Calculated properties

Cr2Na3O6V in C2/m by HSE06 → theoretical smallest direct gap 2.82 eV
BeRbScTe3 in Cmcm by HSE06 → theoretical smallest direct gap 1.70 eV, theoretical E_g^SOC 1.39 eV, theoretical lowest direct energy gap with spin–orbit effects 1.47 eV
C8H24Ge2InP in P-1 by HSE06 → theoretical smallest direct gap 4.87 eV, theoretical E_g^SOC 4.84 eV
CuLa2NaS4 in Cmcm by HSE06 → theoretical smallest direct gap 2.06 eV, theoretical E_g^SOC 1.99 eV
La3S6Sc in P21/m by HSE06 → theoretical smallest direct gap 1.87 eV, theoretical E_g^SOC 1.87 eV
Ba2TeSe in P4/mmm by HSE06 → theoretical smallest direct gap 2.47 eV, theoretical E_g^SOC 2.20 eV, theoretical lowest direct energy gap with spin–orbit effects 2.20 eV
CmSeI in Pmmn by HSE06 → theoretical smallest direct gap 3.08 eV, theoretical E_g^SOC 2.86 eV
C22H16Ag4N14O12 in P-1 by HSE06 → theoretical smallest direct gap 3.78 eV, theoretical E_g^SOC 3.76 eV
K2VCl4F2 in C2/m by HSE06 → theoretical smallest direct gap 3.06 eV
KInCl2F2 in P4/mmm by HSE06 → theoretical smallest direct gap 5.04 eV, theoretical E_g^SOC 4.77 eV
O2Te in Pmc21 by HSE06 → theoretical smallest direct gap 4.31 eV, theoretical E_g^SOC 4.27 eV, theoretical lowest direct energy gap with spin–orbit effects 4.29 eV [expt.: O2Te (alpha-O2Te (paratellurite), P41212): smallest direct gap 3.79 eV (powder, diffuse reflectance spectroscopy); O2Te (amorphous): optical gap 3.44 eV]
AuCsI6 in P-1 by HSE06 → theoretical smallest direct gap 1.69 eV, theoretical E_g^SOC 1.28 eV, theoretical lowest direct energy gap with spin–orbit effects 1.57 eV